First-principles data

According to MACE-MPA-0 (machine-learned potential), BaSrNb2O6 (P4/mmm, no. 123) has a bulk modulus of 163 GPa.
At the MACE-MPA-0 (machine-learned potential) level, In2GaAlO4 (P-31m, no. 162) shows a bulk modulus of 129 GPa.
According to PET-OMat-S+D3(BJ) (machine-learned potential), MgCd2ZnTe4 (P3m1, no. 156) has a bulk modulus of 41 GPa.
At the PET-OMAD-S+D3(BJ) (machine-learned potential) level, InGaAlP3 (Cc, no. 9) shows a bulk modulus of 80 GPa.
According to MACE-MPA-0 (machine-learned potential), Li2TaNbO6 (Pmm2, no. 25) has a bulk modulus of 101 GPa.
According to PET-OMat-S (machine-learned potential), TlBiO3 (Pm-3m, no. 221) has a bulk modulus of 96 GPa.
According to PBE, NiGaAs (F-43m, no. 216) has a bulk modulus of 106 GPa.
At the SevenNet-0 (machine-learned potential) level, TaW3Mo3 (Cm, no. 8) shows a bulk modulus of 265 GPa.
According to SevenNet-l3i5 (machine-learned potential), Pt4Bi7Sb (R3, no. 146) has a bulk modulus of 87 GPa.
At the r2SCAN+rVV10 level, Au (Fm-3m, no. 225) shows a bulk modulus of 164 GPa. In the lab, Au (Fm-3m) shows a bulk modulus of 166 GPa (298 K).
At the PET-OMAD-S (machine-learned potential) level, BAlAsSb (R3m, no. 160) shows a bulk modulus of 53 GPa.
At the LDA level, fcc Co shows a bulk modulus of 276 GPa. Measurements on it find a bulk modulus of 182 GPa (300 K).